With HSE06@PBE, we obtain for a free-standing 2D crystal of BiSbSeTe2 in No. 160 (2 monolayers) a computed smallest direct gap of 0.726 eV.

With HSE06@PBE, we obtain for a free-standing 2D crystal of Mo2Te3S in No. 8 (2 monolayers) a computed smallest direct gap of 1.186 eV.

Calculations on the (001) facet of Mg5Zn2O7 in No. 12 (13.2 Å slab) with DFT-PBEsol yield a computed smallest direct gap of 2.688 eV.

As measured, bulk Al2SiO5 (Pnma) has a band gap of 9.1 eV (single crystal, XPS valence edge plus core-level electron energy loss onset). With DFT-PBE, we obtain for the (001) surface of Al2SiO5 in Cmcm (9.1 Å film) a computed smallest direct gap of 5.347 eV.

Experiment gives LaLuO3 (Pnma) an optical gap of 5.6 eV (at an unstated temperature, on a single crystal). With DFT-PBE, we obtain for LaLuO3 in No. 156 a computed smallest direct gap of 4.472 eV.

Experiment gives bulk KCl (Fm-3m) a band gap of 8.7 eV. Calculations on the (110) facet of B2 KCl in No. 221 (15.9 Å slab) with PBE0@PBE yield a computed smallest direct gap of 6.287 eV.

With PBE+D3(BJ), we obtain for the (001) facet of K3Cl2Br in No. 71 (13.8 Å slab) a computed smallest direct gap of 4.529 eV.

Calculations on a free-standing 2D crystal of HfS2 in No. 186 (4 monolayers) with DFT-HSE06 yield a computed smallest direct gap of 2.817 eV.

Calculations on a sheet of MoSeTe in P63mc (1 layer) with rev-vdW-DF2 yield a computed smallest direct gap of 1.329 eV.

Calculations on CsRbCu2O4 in No. 38 with rSCAN yield a computed smallest direct gap of 1.560 eV.

Measurements on SnO2 (P42/mnm) find a band gap of 3.7 eV (rutile, 0 K). Calculations on tetragonal rutile SnO2 with PBEsol+D3(BJ) yield a computed smallest direct gap of 0.985 eV.

Calculations on ferruccite (NaBF4) with HSE06@PBE yield a computed smallest direct gap of 10.85 eV.

As measured, bulk LaScO3 (Pnma) has a band gap of 6.0 eV (onset of optical conductivity). Calculations on the (100) facet of orthorhombic LaScO3 (8.6 Å slab) with B3LYP yield a computed smallest direct gap of 5.210 eV.

With PBEsol+D3, we obtain for a sheet of brucite MgH2O2 in P-3m1 (3 layers) (remark: doubtful) a computed smallest direct gap of 4.156 eV.

Calculations on a free-standing 2D crystal of PbC2O4 in No. 2 (thickness 1 layer) with HSE06@PBE yield a computed smallest direct gap of 4.598 eV.

Calculations on the (100) surface of BaBiO2Br in I4mm (4.1 Å film) with DFT-HSE06 yield a computed smallest direct gap of 3.894 eV.

With GLLB-SC, we obtain for a free-standing 2D crystal of 3R-MoS2 in No. 160 (thickness 1 layer) a computed smallest direct gap of 2.424 eV.

With HSE06@PBE, we obtain for the (111) facet of vacancy-ordered double perovskite Rb2TeCl6 (6.1 Å slab) a computed smallest direct gap of 3.812 eV.

In experiments on PbS (Fm-3m), the smallest direct gap is 0.41 eV (rocksalt, 300 K). Calculations on rock salt PbS with DFT-HSE06 yield a computed smallest direct gap of 0.984 eV.

Calculations on the (100) facet of Cd3S2Se in No. 44 (8.4 Å slab) with SCAN yield a computed smallest direct gap of 1.923 eV.

Calculations on the (11-20) facet of Al2PAs in No. 156 (3.9 Å slab) with GLLB-SC yield a computed smallest direct gap of 3.973 eV.

With DFT-PBEsol, we obtain for the (11-20) facet of CdMgSTe in No. 156 (6.5 Å slab) a computed smallest direct gap of 2.071 eV.

Calculations on a (110) film of Cd2As2O7 (about 11 Å thick, with Se for the outermost O) with PBEsol+D3(BJ) yield a computed smallest direct gap of 1.594 eV.

Calculations on a free-standing 2D crystal of PtZnO2 in No. 129 (2 monolayers) with rev-vdW-DF2 yield a computed smallest direct gap of 0.848 eV.

Calculations on the (100) facet of Mg2SnSiN4 in No. 82 (9.4 Å slab) with DFT (LDA) yield a computed smallest direct gap of 0.191 eV.

In experiments on bulk GaAs0.6P0.4 (alloy, F-43m), the band gap is 1.91 eV (300 K). Calculations on the (11-20) facet of Ga5P2As3 in No. 160 (5.9 Å slab) with DFT-PBEsol yield a computed smallest direct gap of 0.472 eV.

With vdW-DF-C09, we obtain for Mg3ZnO4 in R-3m a computed smallest direct gap of 3.399 eV.

Calculations on scheelite-type YAsO4 with LAK yield a computed smallest direct gap of 5.091 eV.

When bulk Ga2O3 (corundum, R-3c) is measured, the smallest direct gap is 5.32 eV. Calculations on the (0001) facet of corundum-type Ga2O3 (9.0 Å slab) with HSE06@PBE yield a computed smallest direct gap of 4.674 eV.

With PBE+D3(BJ), we obtain for AgGaBr4 in No. 12 a computed smallest direct gap of 1.228 eV.

With DFT-r2SCAN, we obtain for the (010) facet of CsNC in No. 38 (11.5 Å slab) a computed smallest direct gap of 5.292 eV.

With HSEsol, we obtain for the (11-20) facet of KNaI2 in No. 166 (7.1 Å slab) a computed smallest direct gap of 4.175 eV.